compound, symmetry, method, remark, result, expt.
manganese distannide (MnSn2), "I4/mcm, no. 140", r2SCAN, -, maximum local magnetic moment 3.60 μB; volume magnetization μ0M 0.00 T; magnitude of the spin polarization at the Fermi level 0.00 %; E(lowest non-FM order) − E(FM) -74 meV per magnetic atom, ordered moment = 2.33 μB (for Mn)
cubic manganese hexafluorozirconate, -, r2SCAN, the magnetic order is undecided, maximum local magnetic moment 4.26 μB; volume magnetization μ0M 0.42 T; E(lowest non-FM order) − E(FM) -1 meV per magnetic atom, -
Hf3VMn8, P3m1, r2SCAN, -, maximum local magnetic moment 3.18 μB; volume magnetization μ0M 0.00 T; magnitude of the spin polarization at the Fermi level 0.00 %, -
CaRuO4, "Pbcn, no. 60", r2SCAN, -, maximum local magnetic moment 0.84 μB; volume magnetization μ0M 0.00 T; E(lowest non-FM order) − E(FM) -18 meV per magnetic atom, -
La2Co2O3S2, "I4/mmm, no. 139", r2SCAN, -, maximum local magnetic moment 2.38 μB; volume magnetization μ0M 0.00 T; E(lowest non-FM order) − E(FM) -76 meV per magnetic atom, -
LuFe2, "P63/mmc, no. 194", r2SCAN, -, maximum local magnetic moment 2.55 μB; volume magnetization μ0M 0.94 T; magnitude of the spin polarization at the Fermi level 63 %; E(lowest non-FM order) − E(FM) 28 meV per magnetic atom, "LuFe2 (Fd-3m): ordered moment = 1.69 μB (polycrystal, for Fe, 4.2 K, 57Fe spin-echo NMR), saturation moment per atom = 0.967 μB"
MnCo8, I4/mmm, r2SCAN, -, maximum local magnetic moment 3.47 μB; volume magnetization μ0M 2.09 T; magnitude of the spin polarization at the Fermi level 52 %; E(lowest non-FM order) − E(FM) 89.2 meV per magnetic atom, -
MnCo3Ga4, I4/mmm, r2SCAN, -, maximum local magnetic moment 2.90 μB; volume magnetization μ0M 0.00 T; magnitude of the spin polarization at the Fermi level 0.00 %; E(lowest non-FM order) − E(FM) -35 meV per magnetic atom, -
Li2Mn3TiO8, "C2/m, no. 12", r²SCAN+U, -, maximum local magnetic moment 3.33 μB; volume magnetization μ0M 0.00 T; E(lowest non-FM order) − E(FM) -17 meV per magnetic atom, -
Sr2FeN2, "P-1, no. 2", r2SCAN, the magnetic order is undecided, maximum local magnetic moment 2.62 μB; volume magnetization μ0M 0.05 T; E(lowest non-FM order) − E(FM) -193.8 meV per magnetic atom, -
MnSc2O4, "Fd-3m, no. 227", HSE06, -, maximum local magnetic moment 4.14 μB; volume magnetization μ0M 0.00 T; E(lowest non-FM order) − E(FM) -6 meV per magnetic atom, -
Er2FeCo2, "Immm, no. 71", r2SCAN, 4f moments left out, maximum local magnetic moment 2.75 μB; volume magnetization μ0M 0.00 T; magnitude of the spin polarization at the Fermi level 0.00 %; E(lowest non-FM order) − E(FM) -41 meV per magnetic atom, -